potassium silver phosphide K3Ag3P2 in R-3m by HSE06 -> calculated band gap 1.8 eV
Zr3Sc3Ru2Pd4 intermetallic in I4/mmm, -0.8% isotropic strain within the (110) plane by TM -> density of states within about 0.4 eV of the Fermi level 0.687 states/eV per atom
Cd3HgS2Te2 in R3m by PBEsol -> volume 29 Å³/atom
V5Ag intermetallic in Cmmm by r²SCAN -> calculated band gap 0.0 eV
zinc selenide ZnSe in P6_222 by PBEsol -> volume 20 Å³/atom [lab value: ZnSe (F-43m): volume 22.76 Å³/atom (diffraction)]
SbO2At in Cmcm, -1% biaxial strain in the (001) plane by HSE06+D3(BJ) -> volume 19 Å³/atom
Cs2CaZn2Se3S in Cm, with the lattice vectors of Cs2SrZn2Se3S by HSE06 (remark: without LO-TO splitting) -> highest zone-center phonon 242 cm-1
Al2CS in P-4m2, at 6 GPa by SCAN -> volume 14 Å³/atom
Ag3VS3Se in R3m by r²SCAN -> formation energy -0.5 eV/atom
Sc2BAlN4 in P3m1 by r²SCAN -> formation energy -1.2 eV/atom
tin lead silicide Sn2Pb9Si in P3m1 by PBEsol -> volume 38 Å³/atom
CsRbK2ZnSb2 in R3m by LDA -> lowest optical phonon at the zone centre (negative if imaginary) 19.86 cm⁻¹
titanium boride Ti2B in R-3m by PET-OMat-S (machine-learned potential) -> lowest optical phonon at the zone centre (negative if imaginary) 236.2 cm⁻¹
calcium copper oxide CaCu2O3 in Cmmm by r²SCAN -> formation energy -1.5 eV/atom
titanium palladium germanide TiPdGe in P-62m by r²SCAN -> volume 16 Å³/atom [lab value: volume 15.52 Å³/atom (293 K, diffraction)]
Ba2Sr2Ti2Se7S in P1 by WC (remark: doubtful: it includes the strain energy of another functional's geometry) -> energy of mixing from BaSrTiS4 and BaSrTiSe4 in the P21/m structure -1.597 meV/atom